Simulation summary

| Crystal | Space group | System | Theory | Cell volume per atom [Å³/atom] | measured |
|---|---|---|---|---|---|
| Ba2MnTcO6 | Fm-3m | - | r²SCAN | 12.5 | - |
| NaCu4As2 | R-3m | - | r2SCAN+rVV10 | 15.9 | - |
| lithium tungsten oxide (Li2WO4) | I-4, no. 82 | - | r²SCAN | 13.4 | Li2WO4 (C2/c): volume = 10.36 Å³/atom (diffraction) |
| tungsten beryllium boride (W2Be3B) | P6_3/mmc, no. 194 | - | GGA-PBE | 10.0 | - |
| cadmium manganese sulfide (Cd2Mn3S5) | R3m, no. 160 | - | r2SCAN+rVV10 | 22.7 | - |
| CaMoO6Se | P2_1, no. 4 | - | r2SCAN+rVV10 | 13.8 | - |
| UCs2I4Br2 | I4/mmm, no. 139 | - | r2SCAN+rVV10 | 43.1 | - |
| rubidium thorium bromide (Rb2ThBr6) | P-3m1, no. 164 | - | r2SCAN+rVV10 | 35.9 | - |
| indium tin bromide (In2SnBr6) | R3, no. 146 | - | r2SCAN+rVV10 | 32.4 | - |
| Li2SiN2 | P2_12_12_1, no. 19 | - | r²SCAN | 9.6 | - |
| NbOI3 | C2, no. 5 | - | r2SCAN+D4 | 32.2 | - |
| thallium cobalt selenide (TlCo2Se2) | I4/mmm, no. 139 | - | GGA-PBEsol | 18.9 | volume = 19.73 Å³/atom (diffraction) |
| Ba5PtGa5 intermetallic | P-6m2, no. 187 | - | r²SCAN | 29.4 | - |
| barium ruthenium oxide (BaRu2O6) | P-31m, no. 162 | - | r²SCAN | 15.1 | - |
| vanadium nickel silicide (V2Ni7Si) | C2/m, no. 12 | - | GGA-PBE | 11.2 | - |
| lithium manganese oxide (LiMn3O6) | Immm, no. 71 | - | r²SCAN | 9.1 | - |
| ScCuGe | R3m | - | r²SCAN | 16.7 | - |
| LiFe2F7 | I212121 | - | r2SCAN+U | 13.5 | - |
| CeIr3 | Pm-3m | - | GGA-PBE | 17.0 | CeIr3 (R-3m): volume = 17.65 Å³/atom (diffraction) |
| Cs3Li3As2 | R-3m | - | r²SCAN | 34.2 | - |
| manganese iron phosphide (MnFe2P6) | Pnnm, no. 58 | - | GGA-PBE | 12.9 | - |
| MnPt2 | Pnma | - | r²SCAN | 14.9 | - |
| NdPd2Pt intermetallic | P4/mmm, no. 123 | - | r²SCAN | 18.1 | - |
| LiTaPd2 intermetallic | C2/m, no. 12 | without spin polarization | r²SCAN | 15.0 | - |